Simulation summary

scheelite-type NaBiW2O8 in I-4, No. 82
functional: an optimally tuned hybrid with spin-orbit coupling
theoretical band gap: 4.2 eV
measured: NaBiW2O8 (alloy, I41/a): band gap 3.6 eV (10 K, optical transmission)

TiVO3 in R3c, No. 161
functional: DFT (r2SCAN)
density: 4.77 g/cm³
cohesive energy: 6.56 eV/atom

TiV4C4 in I4/m, No. 87
functional: DFT-PBEsol
volume: 10 Å³ per atom

Li3BN2 in P42/mnm
functional: DFT (r2SCAN)
formation energy: -1.0 eV per atom
measured: formation enthalpy -534.5 kJ/mol (high-temperature oxide melt drop solution calorimetry)

Tl2TcF6 in P-3m1
functional: r2SCAN+rVV10
volume: 16 Å³ per atom

CrV2O5 in Cc, No. 9
functional: DFT (r2SCAN)
magnetic moment: 0.8 μB per atom

La2Mn2Br in P63/mmc
functional: DFT (r2SCAN)
volume: 27 Å³ per atom

NbNi8 in I4/mmm
functional: DFT (r2SCAN)
largest atomic moment: 0.44 μB
magnetisation: 0.29 T
size of the spin polarisation at Fermi level: 68 %
lead of parallel spins over the best other order: 11 meV per magnetic atom